r2SCAN meta-GGA predicts that Al2Ru3W (P4/mmm, no. 123) (+2% (100) biaxial strain, out-of-plane dimension fixed) has a ⟨d_NN⟩ of 2.627 Å, a smallest first-neighbour distance of aluminum of 2.591 Å and a longest Al–neighbour distance in the first coordination sphere of 3.209 Å.
r²SCAN+rVV10 gives D03 Fe3Ge (uniaxially strained by -2.4% along [111]) a total magnetic moment per atom of 1.76 Bohr magnetons per atom. Experimentally, unstrained Fe3Ge (Fm-3m) has a saturation moment per atom of 1.323 μB (saturation magnetisation).
r2SCAN meta-GGA gives C40 CrSi2 (P6222) a lattice constant a of 4.366 Å, a c-axis length of 6.317 Å, a crystallographic density D_x of 5.167 g/cm3 and a ⟨d_NN⟩ of 2.453 Å. When CrSi2 (P6222) is measured, a = 4.42 Å (γ hP9) and the density is 4.99 g/cm³ (298 K, X-ray density).
DFT (PBEsol) predicts that Cd4SeS3 (Amm2) has a maximum zone-centre vibrational frequency of the computational cell of 299.2 cm⁻¹ and a formation energy referenced to the P42/mnm phases of CdS and CdSe of 4.582 meV atom⁻¹.
r2SCAN meta-GGA gives ZnCaBaCs2Se4 (Cm, no. 8) (ε_biax = +3% in the (010) plane) a lattice constant a of 18.35 Å, a unit cell dimension b of 4.471 Å, a c-axis length of 8.895 Å, a crystallographic density D_x of 3.977 g/cm3, a ⟨d_NN⟩ of 2.923 Å and a smallest first-neighbour distance of calcium of 2.782 Å.
PET-MAD-S 1.6 (machine-learned potential) predicts that MoVP2 (Imm2, no. 44) has a polycrystalline shear modulus in the Voigt-Reuss-Hill approximation of 109.6 GPa, a Young's modulus (Voigt–Reuss–Hill average) of 274.2 GPa, a Poisson's ratio ν_H in the Hill approximation of 0.251, an isotropic aggregate V_P of 7.251 km s⁻¹, a S-wave velocity of the polycrystalline material of 4.180 km s⁻¹ and an elastic-constant Debye temperature T_D of 575.8 K.
HSE06 hybrid DFT gives Au8SF6 (R-3, no. 148) a volume of 17.2 Å³ per atom.
DFT-LDA gives HfCd2O4 (C2/m, no. 12) a calculated bandgap energy of 1.85 eV.
MACE-MPA-0 (machine-learned potential) predicts that LuSbSe (I4/mmm) has an E_f of -1.18 eV per atom.
PBEsol+D3(BJ) predicts that Bi2SnPbK2 (P3m1, no. 156) has a volume of 36.1 Å³ per atom.
r2SCAN meta-GGA gives InAl5As3Bi3 (P3m1, no. 156) a volume of 28.3 Å³ per atom.
BEEF-vdW gives CaBi (P63/mmc) a calculated bandgap energy of 0.00 eV.
DFT (PBEsol) gives MnAgO2 (C2/m, no. 12) (ε_biax = +1% in the (100) plane) (remark: not the ground state; without LO-TO splitting) an ω_max(Γ) of 577 cm⁻¹.
r2SCAN meta-GGA predicts that InLuKCsCl6 (R3, no. 146) has a total (electronic + ionic) dielectric constant of 10.7.
DFT (PBEsol) gives In3Pd2Ni (P-3m1, no. 164) a calculated bandgap energy of 0.00 eV.
DFT (PBEsol) gives PbCa2Te3 (P-3m1, no. 164) an E_f of -1.20 eV per atom.
r²SCAN+rVV10 predicts that AlTiO3 (R-3, no. 148) has a total magnetic moment per atom of 0.20 Bohr magnetons per atom.
r2SCAN meta-GGA gives BaSb2Al2O7 (R32, no. 155) (remark: without LO-TO splitting) an ω_max(Γ) of 995 cm⁻¹.
r2SCAN meta-GGA gives ZnCN2 (zinc carbodiimide) (I-42d, no. 122) (pressure: 2 GPa) (remark: without LO-TO splitting) an ω_max(Γ) of 2126 cm⁻¹.
HSE06 hybrid DFT gives B2 InPd a DOS near E_F (about ±0.4 eV) of 0.263 states/eV per atom.
PBEsol+D3(BJ) predicts that SiP (R-3m) (at 4.5 GPa) has a calculated bandgap energy of 0.00 eV. In the lab, SiP (Cmc21) at ambient pressure shows a band gap of 1.71 eV.
G0W0+BSE predicts that SnLaNaO4 (P4/nmm, no. 129) has a refractive index n at 589 nm with electron-hole interaction of 1.989.
HSE06 hybrid DFT predicts that SrAlGaGe2 (I-4m2) has an E_f of -0.32 eV per atom.
DFT (PBEsol) gives SiGe8C (R3m, no. 160) a DOS near E_F (about ±0.2 eV) of 0.071 states/eV per atom.